Calculated properties

[r2SCAN meta-GGA] orthorhombic Cs2PtHgCd (Immm, orthorhombic): intrinsic resistivity at 300 K = 23.0 uOhm cm
[r2SCAN meta-GGA] NiZnSb (F-43m): intrinsic resistivity at 300 K = 7.7 uOhm cm
[r2SCAN meta-GGA] tetragonal ordered LiSn0.5Ge0.5 (I4/mmm, tetragonal): intrinsic resistivity at 300 K = 9.6 uOhm cm
[DFT (PBEsol)] orthorhombic LaRhGa3 (Cmcm, orthorhombic): intrinsic resistivity at 300 K = 36.5 uOhm cm
[DFT (PBEsol)] RhPdH4 (P4/mmm): intrinsic resistivity at 300 K = 20.8 uOhm cm
[r2SCAN meta-GGA] tetragonal NaCaNi2N2 (P-4m2, tetragonal): intrinsic resistivity at 300 K = 3.4 uOhm cm
[r2SCAN meta-GGA] ThP (Fm-3m): intrinsic resistivity at 300 K = 14.0 uOhm cm; vs experiment: resistivity 34 μΩ cm (rocksalt, 293 K, specimen not of high purity or density)
[r2SCAN meta-GGA] hexagonal LiCa2Mg3 (P63/mmc, hexagonal): intrinsic resistivity at 300 K = 11.8 uOhm cm
[DFT (PBEsol)] orthorhombic CeNi4Ga (Cmmm, orthorhombic): intrinsic resistivity at 300 K = 29.0 uOhm cm
[r2SCAN meta-GGA] trigonal Li3Pd2Ag (P-3m1, trigonal): intrinsic resistivity at 300 K = 3.9 uOhm cm
[r2SCAN meta-GGA] Zr6RhBi2 (P-62m): intrinsic resistivity at 300 K = 53.6 uOhm cm
[r2SCAN meta-GGA] orthorhombic Ba3Al2Si2 (Immm, orthorhombic): intrinsic resistivity at 300 K = 88.1 uOhm cm
[r2SCAN meta-GGA] tetragonal Li3Pd4Pb (I4/mmm, tetragonal): intrinsic resistivity at 300 K = 10.2 uOhm cm
[r2SCAN meta-GGA] trigonal LiZn2Al (P-3m1, trigonal): intrinsic resistivity at 300 K = 8.2 uOhm cm
[r2SCAN meta-GGA] shandite-type Ni3Sn2S2: intrinsic resistivity at 300 K = 36.1 uOhm cm; vs experiment: resistivity 40 μΩ cm (polycrystal, 98% dense, 300 K, Linseis LSR3-800)
[DFT (PBEsol)] hexagonal Zr2BTe (P63/mmc, hexagonal): intrinsic resistivity at 300 K = 34.2 uOhm cm
[DFT (PBEsol)] rhombohedral BaCu2Ga (R-3m, rhombohedral): intrinsic resistivity at 300 K = 23.6 uOhm cm
[r2SCAN meta-GGA] Zr2SiAsSe2 (P-4m2): intrinsic resistivity at 300 K = 35.5 uOhm cm
[DFT (PBEsol)] ZrGa2 (Fd-3m): intrinsic resistivity at 300 K = 26.4 uOhm cm
[r2SCAN meta-GGA] hexagonal Pt3HgGa2 (P6/mmm, hexagonal): intrinsic resistivity at 300 K = 11.8 uOhm cm
[r2SCAN meta-GGA] CaSiH (Cmcm): intrinsic resistivity at 300 K = 31.0 uOhm cm
[r2SCAN meta-GGA] BaNi2Ge (P63/mmc): intrinsic resistivity at 300 K = 20.7 uOhm cm
[r2SCAN meta-GGA] tetragonal MgCu2Si2 (I4/mmm, tetragonal): intrinsic resistivity at 300 K = 9.9 uOhm cm
[r2SCAN meta-GGA] Ta2CAs (P63/mmc): intrinsic resistivity at 300 K = 16.8 uOhm cm